NiAs-type TiSe, -1% biaxial strain in the (11-20) plane / r²SCAN / cell volume per atom: 17.0 Å³/atom [experimental value: unstrained TiSe (P63/mmc): volume = 17.06 Å³/atom (diffraction)]
D022 Ni3Nb / MS0 / density of electronic states g(E) within roughly 0.4 eV on either side of the Fermi level: 0.495 states/eV per atom
Ta5Sc [P-62m] / HSE06 / density of electronic states g(E) within roughly 0.2 eV on either side of the Fermi level: 0.777 states/eV per atom
SnAg4Sb [P4/mmm], +0.5% biaxial strain in the (110) plane / r²SCAN / a-axis lattice constant: 3.779 Å / c-axis length: 8.587 Å / D_calc: 9.100 g/cc / average nearest-neighbor distance: 2.851 Å / shortest center-to-vertex distance in the Sn coordination polyhedron: 2.842 Å / longest Sn bond length in the first coordination shell: 3.044 Å
ordered CdBeS1.5Se0.5 [R3m], -1.5% uniaxial strain along [1-100], other dimensions held / r2SCAN+rVV10 / elastic strain energy: 1.444 meV atom⁻¹ / uniaxial stress (tension positive): -1.550 GPa
Al2InNP2 [Imm2], at 8 GPa / AM05 / cell volume per atom: 17.2 Å³/atom
SbTe [I4/mmm] / PET-OMat-S (machine-learned potential) / lowest Γ-point phonon frequency excluding acoustic modes (imaginary reported as negative): 35.33 cm^-1
ScYLi2SeS3 [Pm] / PET-OMat-S+D3(BJ) (machine-learned potential) / formation energy from the elements: -1.90 eV/atom
GeSi9C2 [Pmm2], +2.4% uniaxial strain along [100] / r²SCAN / longest C bond length in the first coordination shell: 2.089 Å / strain averaged over the two transverse directions: -0.552 %
InCuSiS4 [I-4], +1% biaxial strain in the (001) plane, other dimensions held / HSE06 / calculated direct gap Eg,dir: 2.773 eV
ordered Ga0.5Al0.5P [R3m], at 4.5 GPa / GFN1-xTB (tight binding) / cell volume per atom: 20.7 Å³/atom
GaIn5As2Sb4 [C2], +4.5% biaxial strain in the (001) plane / SOGGA (remark: without LO-TO splitting) / top zone-centre optical mode: 205 cm^-1
Rh3Ti [Pm-3m], -1.5% uniaxial strain along [111] / GGA-PBEsol / cell volume per atom: 13.6 Å³/atom [experimental value: unstrained Rh3Ti (Pm-3m): volume = 13.96 Å³/atom (diffraction)]
Y2S [P4/nmm] / HSE06 / density of electronic states g(E) within roughly 0.2 eV on either side of the Fermi level: 0.526 states/eV per atom
Al2Ru5 [R-3m] / LDA / magnetic moment per atom: 0.20 μB/atom
AlHg2AgS4 [I-42m] / GGA-PBEsol / electron band mass: 0.09 m_e